DFT results

At the PBEsol level, polar orthorhombic HfO$_{2}$ (0 1 0) (Pca2$_{1}$) (film 10.0 angstroms in thickness) shows an ionization energy of 7.11 eV. According to PBE, ZnGeN$_{2}$ (11$\bar{2}$0) (P3m1) (film 9.6 angstroms in thickness) has an ionization energy of 5.13 eV. At the EAM (force field) level, D03 TaW$_{3}$ (1 1 0) (film 6.7 angstroms in thickness) shows a surface formation energy of 2.41 J m⁻². At the SCAN level, Ga$_{3}$P$_{2}$As (0 1 0) (Imm2) (film 17.8 angstroms in thickness) (remark: doubtful: it includes the strain energy of another functional's geometry) shows a surface formation energy of 0.90 J m⁻². In the lab, ZrO2 (P21/c) shows a = 5.145, b = 5.208 Å (monoclinic (baddeleyite), on the paper's own axes) and a density of 5.82 g/cm³ (monoclinic). At the r2SCAN level, monoclinic ZrO2 (P21/c) shows a lattice parameter a of 5.153 Å, a b-axis lattice constant of 5.233 Å, a c of 5.326 Å, a theoretical density of 5.776 g/cm^3, an average nearest-neighbor distance of 2.090 Å and a β angle of the conventional unit cell of 99.35 °. At the PBEsol level, Ti$_{6}$GaAl$_{5}$ (C2/m) shows a shortest interatomic distance of 2.779 Å. According to PBE+D3(BJ), a neutral Te vacancy (next to 2 Pt and 1 Sn) in SnPtTe4 (P2/m) (24-atom cell, from the pure elements) has a formation energy E$_{f}$ of 1.44 eV. At the MACE-MPA-0+D3(BJ) (machine-learned potential) level, the (001) surface of ThGeO4 (I41/a) (5.7 Å film) shows a surface formation energy of 1.15 J m⁻². At the PBE+D3(BJ) level, ordered InSe$_{0.5}$S$_{0.5}$ (P$\bar{6}$m2) shows a calculated widest band gap in the vicinity of the Fermi level of 0.456 eV and a calculated electronic gap between occupied and empty levels of 0.456 eV. At the r2SCAN level, GaB$_{5}$As$_{6}$ (Cm) shows a lattice parameter a of 13.04 Å, a b-axis lattice constant of 3.457 Å, a c of 8.332 Å, a theoretical density of 5.272 g/cm^3, an average nearest-neighbor distance of 2.097 Å and a β angle of the conventional unit cell of 106.0 °. At the optB88-vdW level, a 2D sheet of HfZrS$_{2}$Te$_{2}$ (remark: doubtful) shows a WF of 4.83 eV. At the RPBE level, a neutral aluminum antisite on the indium site in InGa$_{2}$AlO$_{6}$ (R3) (pure-element reservoirs, 40-atom supercell) (remark: doubtful: it includes the strain energy of another functional's geometry) shows a formation energy E$_{f}$ of -3.85 eV. According to r2SCAN, Ga$_{2}$Al$_{2}$P$_{3}$As (0 1 0) (Cm) (film 9.8 angstroms in thickness) has an ionization energy of 5.66 eV. According to PBE, Sc$_{3}$InGaN$_{5}$ (Cm) has a formation energy per atom of -1.00 eV per atom. At the PBEsol level, Sn substituting for Nb in TaNb3N4 (P-6m2) (1 in 9) (remark: doubtful) shows a density of electronic states g(E) within roughly 0.4 eV on either side of the Fermi level of 0.174 states/eV per atom. According to PBEsol, the neutral hydrogen interstitial in B27 TiSi (32-site supercell, μ_Si at the Si-rich limit) has a formation energy E$_{f}$ of -0.03 eV. At the PBEsol level, Pt (Fm-3m) shows a density of electronic states g(E) within roughly 0.2 eV on either side of the Fermi level of 1.874 states/eV per atom and a mean carrier speed at the Fermi energy of 4.134 10⁵ m/s. At the PBEsol level, InBi (1 0 0) (P4/nmm) (film 12.2 angstroms in thickness) shows a surface formation energy of 0.51 J m⁻². At the r2SCAN level, ordered PbSe$_{0.8}$Te$_{0.2}$ (1 1 0) (C2/m) (film 8.2 angstroms in thickness) shows an electron affinity (EA) of 3.57 eV. According to PBE, Ru$_{2}$Pt (0 0 1) (Immm) (film 8.2 angstroms in thickness) has a WF of 4.26 eV. According to PBEsol, Mg2Cd2ZnS3Se2 (P1) has a harmonic average of the effective mass of holes over crystal directions of 0.697 m_0 and a ΔE$_{mix}$ vs. Imm2 Cd$_{4}$ZnS$_{3}$Se$_{2}$ and Imm2 Mg$_{4}$ZnS$_{3}$Se$_{2}$ of -0.371 meV/atom. As measured, Ti (phase not stated) has a mean surface energy of 1.69 J/m² (at melting point). At the CHGNet 0.3.0 (machine-learned potential) level, the (001) surface of Ti (Fm-3m) (6.2 Å film) shows a surface formation energy of 0.79 J m⁻². At the rev-vdW-DF2 level, a 2D sheet of r-BN (4 monolayers) (remark: doubtful) shows an ionization energy of 5.61 eV. At the PBEsol level, GaAl2As3 (C2/m) shows a lattice parameter a of 6.430 Å, a b-axis lattice constant of 11.25 Å and a c of 3.735 Å. According to HSE06, TiRuO$_{4}$ (0 1 0) (Cmmm) (film 9.9 angstroms in thickness) has a total magnetic moment per atom of 0.33 μB per atom. According to PBE, YLuN$_{2}$ (P4/mmm) has an incompressibility of 168 GPa. At the r2SCAN level, ZrTaSi4 (F222) shows a density of electronic states g(E) within roughly 0.4 eV on either side of the Fermi level of 0.224 states/eV per atom. At the HSE06+D3(BJ) level, 3R-CuInO$_{2}$ (11$\bar{2}$0) (film 10.1 angstroms in thickness) shows a calculated energy gap of 1.38 eV. According to PBEsol, BiInAsSb (R3m) has a density of electronic states g(E) within roughly 0.4 eV on either side of the Fermi level of 0.566 states/eV per atom. At the LDA level, a neutral selenium vacancy in ordered WS$_{1.5}$Se$_{0.5}$ (P3m1) (pure-element reservoirs, 24-atom supercell) (remark: doubtful: it includes the strain energy of another functional's geometry) shows a formation energy E$_{f}$ of 2.90 eV. According to PET-OMat-S (machine-learned potential), Hg$_{2}$In (I4/mmm) has a mean atomic volume of 26.9 Å³/atom. According to GFN1-xTB (tight binding), TaMo$_{3}$S$_{6}$Se$_{2}$ (Imm2) has a density of electronic states g(E) within roughly 0.4 eV on either side of the Fermi level of 0.343 states/eV per atom.